DFT results

## Ni3Pd3Sn2 (Pmm2, no. 25), 1 + 1 superlattice
r2SCAN results
cell volume per atom: 14.5 Å^3/atom

## HfFe2Al (Fm-3m, no. 225)
PBEsol results
cell volume per atom: 13.1 Å^3/atom

## A15 trimolybdenum silicide (Pm-3n, no. 223)
vdW-DF3-opt1 results
cell volume per atom: 14.5 Å^3/atom
expt.: volume 14.61 Å³/atom (diffraction)

## HfNbSeSTe2 (P3m1, no. 156), 1 + 1 superlattice
r2SCAN+rVV10 results
cell volume per atom: 25.4 Å^3/atom

## Tl2K2SeS (P2_1/c, no. 14), 2 + 2 superlattice
r2SCAN results
cell volume per atom: 31.8 Å^3/atom

## Ag2SiSSe2 (Cmc21)
PBEsol results
cell volume per atom: 22.5 Å^3/atom

## ordered Cd0.5Hg0.5Se (P-4m2, no. 115), 1 + 1 superlattice
SCAN results
cell volume per atom: 28.9 Å^3/atom

## Pt2Cu3Au3 (P2/c, no. 13), 2 + 2 superlattice
PET-OMAD-S (machine-learned potential) results
cell volume per atom: 14.5 Å^3/atom